Computed values

| Crystal | Space group | System | lab value | Functional | Remark | Result |
|---|---|---|---|---|---|---|
| Al(OH)3 | Cm | - | Al(OH)3 (P21/c): volume = 7.54 Å³/atom (diffraction) | r²SCAN+rVV10 | - | volume per atom 7.4 Å³/atom |
| CrVBr4 | C2/c | - | - | r²SCAN+U | - | mass density 4.30 g/cc |
| AuCl (gold(I) chloride) | P42/ncm | - | - | HSE06 | - | computed smallest direct gap 2.97 eV |
| ScCoIn2 | Cmcm | spin-restricted | - | r²SCAN | - | volume per atom 18.9 Å³/atom |
| Ca2GeO4 (calcium orthogermanate) | Fd-3m | - | Ca2GeO4 (Pnma): volume = 14.46 Å³/atom (295 K, diffraction) | r²SCAN+U | - | volume per atom 12.9 Å³/atom |
| Be3N2 (beryllium nitride) | Pnma | - | Be3N2 (Ia-3): volume = 6.75 Å³/atom (diffraction); Be3N2 (cubic, Ia-3): formation enthalpy = -588.27 kJ/mol (298.15 K) | a learned potential, on a structure that the potential relaxed and DFT didn't | - | MLIP-relaxed volume (no DFT relaxation) 6.87 Å³/atom; MLFF formation energy E_form of the MLFF-optimised structure without DFT re-optimisation -1.162 eV per atom; machine-learned force field energy above the hull of competing phases (MLFF-optimised geometry, not optimised by DFT) 65 meV/atom |
| BiCd2VO6 | Cmc21 | - | - | r²SCAN | - | net magnetic moment μ 0.00 μB/atom |
| Ta3Sb2O10F | R3 | - | - | r²SCAN+rVV10 | - | net magnetic moment μ 0.00 μB/atom |
| TlAgTeO3 | Iba2 | - | - | r²SCAN+rVV10 | - | mass density 7.78 g/cc; E_hull (compound itself excluded from the hull) 44 meV/atom; E_coh 3.61 eV per atom |
| K2NaIrO6 | Fm-3m | - | - | r²SCAN | - | enthalpy of formation -1.12 eV per atom |
| Be3BN3 | P63/mmc | - | - | PBE | - | volume per atom 7.8 Å³/atom |
| KNa2BiF6 | R3 | - | - | r²SCAN+rVV10 | - | net magnetic moment μ 0.00 μB/atom |
| SmAu2Ge2 | I4/mmm | - | - | r²SCAN | 4f moments left out | net magnetic moment μ 0.00 μB/atom |
| Ta6BP2 | P-62m | - | - | r²SCAN | - | net magnetic moment μ 0.00 μB/atom |
| LaBi2O4Cl | P4/mmm | - | - | r²SCAN | - | bulk modulus 70 GPa |
| Cs2FeGaS4 | C2/m | - | - | r²SCAN | - | volume per atom 30.9 Å³/atom |
| Ce2Au2ZnGe | Pmc21 | - | - | the Hubbard-I limit (on PBEsol, with multiplets scaled to measurement) | - | valence state of the f-block ion (Hubbard-I limit) 3; VB → f electron transfer energy in the Hubbard-I limit 3.6 eV |
| CsMg4Bi3 | P4/mmm | - | - | PBE | - | enthalpy of formation -0.38 eV per atom |
| EuAu2 | Imma | - | - | r²SCAN | - | maximum local magnetic moment 6.83 μB; magnetisation μ_0M 1.16 T; magnitude of the spin polarisation P at the Fermi energy 38 %; energy gain of the FM state over the most stable alternative spin configuration 8 meV per magnetic atom |
| Sc2CI2 | Ibam | - | - | r²SCAN+rVV10 | - | mass density 4.21 g/cc; E_hull (compound itself excluded from the hull) 167 meV/atom; E_coh 4.77 eV per atom |
| Rb3Co2O5 | Cm | - | - | r²SCAN+U | the magnetic order is undecided | net magnetic moment μ 0.10 μB/atom |
| KCdBr3 | R3c | - | - | r²SCAN | - | mass density 4.07 g/cc; E_hull (compound itself excluded from the hull) 40 meV/atom; E_coh 2.59 eV per atom |
| (SF3)(AsF6) | P63 | - | - | r²SCAN+D4 | - | enthalpy of formation -2.08 eV per atom |
| Li2MgSiSe4 | Pmn21 | - | - | r²SCAN+rVV10 | - | enthalpy of formation -1.12 eV per atom |
| LaRh4In4 | P4/nmm | - | - | r²SCAN | - | volume per atom 19.5 Å³/atom |
| TiBH | P63/mmc | - | - | PBE | - | mass density 4.19 g/cc; E_hull (compound itself excluded from the hull) 15 meV/atom; E_coh 5.36 eV per atom; D(E_F) 0.18 per eV per atom |
| K2MnV2O7 | P-421m | - | - | r²SCAN+U | - | volume per atom 17.1 Å³/atom |
| Tl2Al4Te9 | C2/m | - | - | r²SCAN+rVV10 | - | volume per atom 31.7 Å³/atom |
| K2BiNbO6 | Amm2 | - | - | r²SCAN | - | mass density 5.71 g/cc; E_hull (compound itself excluded from the hull) 42 meV/atom; E_coh 4.74 eV per atom |
| KH2F2(BF4) | C2 | - | - | PBE | - | mass density 1.80 g/cc; E_hull (compound itself excluded from the hull) 1 meV/atom; E_coh 4.29 eV per atom |
| NaRuSb | P4/nmm | - | - | r²SCAN | - | net magnetic moment μ 0.00 μB/atom |
| CoSO4 | Cmcm | - | CoSO4 (Pnma): volume = 11.45 Å³/atom (diffraction) | r²SCAN+U | - | volume per atom 11.2 Å³/atom |